* In₄Au₅AgSb₄ (P-1): revTPSS average DOS within approximately ±0.4 eV of the Fermi level 0.383 states/eV per atom
* C₆H₁₂O₆Re₂S₂ (P-1), at 8 GPa: rVV10 (remark: doubtful) average electron effective mass 1.90 mₑ
* Se₃Te₂ (Cc): rev-vdW-DF2 theoretical electronic band gap 0.6 eV [experiment: Te0.4Se0.6 (alloy, P3121): band gap = 1.25 eV (film, transmittance and reflectance)]
* ScFeBi₂O₆ (P4/mmm): MACE-MPA-0 (machine-learned potential) atomic volume 13 Å3/atom
* Ti2VSSe5 (P3m1): rev-vdW-DF2 E_form -1.0 eV atom⁻¹
* AuAlB₄ (P6/mmm): r2SCAN meta-GGA atomic volume 10 Å3/atom
* Ni₉Co₂Fe (P4/mmm), at 2 GPa: optPBE-vdW net magnetic moment μ 1.0 Bohr magnetons per atom
* rock-salt CaO (Fm-3m), -2.4% biaxial strain in the (110) plane: HSE06 hybrid DFT density ρ 3.490 g/cc, mean NN distance 2.341 angstrom, minimum distance from O to its nearest neighbors 2.341 angstrom, maximum first-shell bond length around oxygen 2.388 angstrom, out-of-plane strain normal to (110) 1.431 % [experiment: unstrained CaO (cubic, Fm-3m): density = 3.34 g/cm³ (298 K)]
* Cd₂Cu₂Ca₃P₄ (P-3m1): r2SCAN meta-GGA minimum optical phonon frequency ω_min at the Γ point (imaginary modes negative) 59.31 cm⁻¹
* C₈H₁₀P₂ (P2₁/c), at 1 GPa: rVV10 (remark: doubtful) orientationally averaged effective hole mass (harmonic average) 2.896 mₑ
* Sc2MoO6 (I-42m): rMS-RPBEl theoretical electronic band gap 3.3 eV
* Mg₃Ag₅ (C2/m), on the lattice of Ag5Ga3: r2SCAN meta-GGA mean NN distance 2.822 angstrom, mean Mg-site bond distance (CN = 12) 2.879 angstrom